Calculated properties

An isolated sheet of ordered GeS$_{0.5}$Se$_{0.5}$ in No. 26 (layer count 1) was studied in LDA, where its ionization energy equals 5.25 eV. Measurements on GeS0.5Se0.5 (alloy, Pnma) find an ionisation energy of 5.6 eV (XPS).
The (11-20) surface of ferroelectric LiNbO3 in R3c (10.3 Å film) was studied in PBE, where its ionization energy equals 6.92 eV.
The (100) surface of GaAl4As5 in I-4 (18.0 Å film) was studied in LDA, where its ionization energy equals 5.14 eV.
The (100) surface of SnGeSi in C2/m (12.4 Å film, hydrogen-capped) was studied in r2SCAN, where its ionization energy equals 4.53 eV.
a (110)-oriented rutile tin dioxide surface (10.1 Å thin film) was studied in r2SCAN, where its ionization energy equals 7.56 eV. When SnO2 (P42/mnm) is measured, the ionisation energy is 8.6 eV.
a (11$\bar{2}$0)-oriented In$_3$PAs$_2$ surface in No. 156 (8.5 Å thin film) was studied in PW91, where its ionization energy equals 5.04 eV.
Within PBEsol, the (10-10) surface of 2H-SiC in P63mc (10.7 Å film, hydrogen-capped) is found to have an ionization energy of 4.95 eV.
a (11$\bar{2}$0)-oriented MgCd$_2$O$_3$ surface in No. 156 (5.2 Å thin film) was studied in r2SCAN, where its ionization energy equals 5.59 eV.
Within PBEsol, the (110) surface of Sb2AsS2 in C2/m (14.7 Å film) is found to have an ionization energy of 5.07 eV.
Within r2SCAN+rVV10, a sheet of alpha-PbO in P4/nmm (3 layers) is found to have an ionization energy of 4.37 eV.
Within LDA, an isolated sheet of SnSb$_2$Te$_4$ in No. 166 (layer count 1) is found to have an ionization energy of 5.09 eV.
Within WC, a (010)-oriented lanthanum yttrium oxide surface in No. 11 (3.8 Å thin film) is found to have an ionization energy of 4.46 eV.
a (10$\bar{1}$0)-oriented hexagonal cesium cadmium bromide surface (13.2 Å thin film) was studied in HSE06@PBE, where its ionization energy equals 6.53 eV.
a (010)-oriented InGaS$_3$ surface in No. 9 (10.0 Å thin film) was studied in AM05, where its ionization energy equals 5.43 eV.
Within PBEsol, a slab cut parallel to the (101) plane of lithium magnesium nitride (around 12 Å in thickness) is found to have an ionization energy of 3.27 eV.
Within PBE+D3(BJ), a sheet of LiCuBr2 in P-4m2 (1 layer) is found to have an ionization energy of 5.47 eV.